Simulation summary

VMo3S7Se (space group Cm), uniaxial [001] strain of -3%
functional: r2SCAN+D3(BJ)
V/N: 17.6 A^3/atom

BeCdHgSe3 (space group P3m1)
functional: PBEsol
V/N: 24.5 A^3/atom

Sb2Se2Te (space group R-3m), external pressure of 2 GPa
functional: HSE06+D3
V/N: 27.1 A^3/atom
measured: Sb2Se2Te (R3m) at ambient pressure: volume = 28.79 Å³/atom (diffraction)

CoPt3GeSi3 (space group Pm)
functional: r2SCAN
V/N: 14.5 A^3/atom

intermetallic Zr4PtCu (space group I422), ε_biax = +2% in the (100) plane
functional: EAM (force field)
V/N: 19.7 A^3/atom

LaCrCl2F4 (space group I4/mmm), ε_biax = -1% in the (001) plane
functional: PBEsol
V/N: 22.0 A^3/atom

MoAsO5 (space group C2/c), at 4 GPa
functional: r2SCAN
V/N: 12.2 A^3/atom

36H-silicon carbide (space group P3m1), ε_biax = +1% in the (0001) plane
functional: PBEsol
V/N: 10.5 A^3/atom
measured: unstrained SiC (P3m1): volume = 10.33 Å³/atom (diffraction)